α-Fe; DFT (PBE); C12: 151.2 GPa; C44: 106.7 GPa; maximum spin magnetic moment on a single atom: 2.206 μ_B; vs measured: C12 = 141 GPa (α, single crystal), C44 = 116.4 GPa (α, single crystal), ordered moment = 2.2 μB (for Fe, neutron scattering)
ordered Na0.5Li0.5Cl (P4/mmm), ε_biax = -3% in the (001) plane; GW (G0W0@PBE); calculated band-gap energy: 8.38 eV
Ni3Cs2P2I2 (Fmm2), at 0.5 GPa; DFT-LDA; directional harmonic mean hole mass ⟨1/mh*⟩⁻¹: 3.065 mₑ
InPS4 (I-4), +1% biaxial strain in the (001) plane; DFT-LDA; calculated minimum direct energy gap: 2.318 eV; vs measured: unstrained InPS4 (I-4): band gap = 3.44 eV
ordered Sn0.25Ge0.25Si0.5O2 (Imm2); DFT (r2SCAN); unit cell dimension a: 6.147 Å; length of lattice vector b: 6.307 Å; c-axis lattice parameter: 5.740 Å; density: 5.604 g/cm3; mean nearest-neighbour distance: 1.802 Å
AlGa2As3 (P3m1), ε_biax = +0.8% in the (0001) plane; DFT (PBEsol); lowest ω_opt(Γ) (< 0 if imaginary): 54.21 cm-1
B2 MnPd; SCAN; maximum spin magnetic moment on a single atom: 4.005 μ_B; vs measured: MnPd (P4/mmm): ordered moment = 4.4 μB (for Mn, neutron diffraction)
MgS2 (C2/m); RPBE; calculated band-gap energy: 0.96 eV